When Ti4C3 [C2/m, #12] (at the lattice parameters of V4C3) is calculated with PBEsol, the electron-phonon coupling constant λ is 0.203 and the electrons' mean free path at 300 K is 14.22 nm. We ran PET-OMat-S (machine-learned potential) on ordered Cd0.5Zn0.5Se0.25Te0.75 [Pmm2, #25] and found that its shear modulus (Hill average) is 17.90 GPa, its Young's modulus (Hill average) is 46.79 GPa, its Poisson's ratio (Hill average) is 0.307, its longitudinal speed of sound in a polycrystal is 3.438 km/s, its transverse speed of sound in a polycrystal is 1.814 km/s and its elastic Debye temperature is 191.8 K. We ran LAK on CsGeO6I [P312] and found that its energy of formation is -1.27 eV/atom. When Bi2LuLa5O6 [Cm, #8] is calculated with PBEsol, the energy of formation is -2.77 eV/atom. When CsNa2Bi [R-3m] is calculated with PET-MAD-S 1.6 (machine-learned potential), the shear modulus (Hill average) is 9.36 GPa, the Young's modulus (Hill average) is 22.03 GPa, the elastic constant C11 is 36.91 GPa, the elastic constant C12 is 6.58 GPa, the elastic constant C13 is 3.20 GPa and the elastic constant C33 is 14.13 GPa. We ran GW (G0W0@HSE06) on Ti2PdTe3Se3 [R3] and found that its computed band gap is 0.52 eV. When Hg2GeO4 [Fddd, #70] is calculated with WC (remark: doubtful: it includes the strain energy of another functional's geometry), the energy of formation is -0.91 eV/atom. When Pt4NbW3 [I4/mmm] is calculated with r2SCAN (remark: doubtful), the density of states within about 0.2 eV of the Fermi level is 0.650 states/eV per atom. We ran HSE12 on Ni [Pm-3n] and found that its computed band gap is 0.00 eV. As measured, Ni (phase not stated) has a band gap of 0 eV (a metal, no gap). We ran optB88-vdW on TaTe2H [R3m, #160] and found that its elastic constant C33 is 56.40 GPa, its elastic constant C44 is 19.33 GPa and its Poisson's ratio (Hill average) is 0.236. When CrTi2 [Cmcm, #63] (uniaxial strain ε = -2.4% along [010]) is calculated with PET-MAD-S 1.6 (machine-learned potential) (remark: without LO-TO splitting), the top optical phonon is 276 cm-1. When KRbS5 [Cm, #8] (at the lattice parameters of RbKSe5) is calculated with LC-ωPBE, the computed band gap is 7.35 eV. We ran SOGGA on YMg2As2 [P-3m1, #164] and found that its density of states within about 0.2 eV of the Fermi level is 0.331 states/eV per atom. We ran PBEsol on Ru3Mo [P6_3/mmc, #194] and found that its energy of formation is -0.06 eV/atom. We ran TPSS on ordered Hf0.5Zr0.5Re2 [F-43m, #216] and found that its volume is 17.2 Å³/atom. We ran rev-vdW-DF2 on gamma′-GaSe [R-3m] (-4.5% biaxial strain in the (0001) plane) and found that its volume is 23.4 Å³/atom. In experiments on unstrained GaSe (P63/mmc), the volume is 24.13 Å³/atom (diffraction). We ran AM05 on In2ZnTi [P4/mmm, #123] (at the lattice parameters of ScZnIn2) and found that its density of states within about 0.2 eV of the Fermi level is 0.403 states/eV per atom. We ran r2SCAN+rVV10 on AlGaSb2O8 [P2] and found that its volume is 10.2 Å³/atom. We ran r2SCAN+D3(BJ) on GeBiSe3 [P-31m, #162] and found that its density is 6.152 g/cm³, its mean distance to the nearest neighbour is 2.490 Å, its lattice constant a is 6.864 Å, its lattice constant c is 6.861 Å and its mean distance from Ge to its 4 nearest neighbours is 2.372 Å. When BaLi4As2 [R-3m, #166] is calculated with evGW@r2SCAN, the computed band gap is 1.49 eV. We ran PET-MAD-S 1.6+D3(BJ) (machine-learned potential) on AgNCO [P21/m] (-4.5% uniaxial strain along [100]) and found that its volume is 13.7 Å³/atom. As measured, unstrained AgNCO (P21/m) has a volume of 14.89 Å³/atom (diffraction). We ran r2SCAN on InPd [Pm-3m, #221] ((111) in-plane biaxial strain of +2%, no out-of-plane cell relaxation) and found that its density of states within about 0.2 eV of the Fermi level is 0.335 states/eV per atom, its mean Fermi velocity is 10.55 10⁵ m/s, its energy relative to the unstrained cell is 11.62 meV/atom and its mean in-plane stress, positive in tension is 5.199 GPa. When CdHgZn2S4 [Cm] (+1.5% uniaxial strain along [010], other dimensions held) is calculated with PBEsol (remark: without LO-TO splitting), the top optical phonon is 310 cm-1. We ran r2SCAN on Cd3Pt4Hg [I4/mmm] and found that its volume is 17.1 Å³/atom.